Benchmark for KCu5V3O13 (P-1)

### Volume
| source | value | notes |
|---|---|---|
| r2SCAN | 11.95 Å³/atom | calculated |
| r²SCAN+U | 12.04 Å³/atom | calculated |
| expt. | 12.09 Å³/atom | diffraction |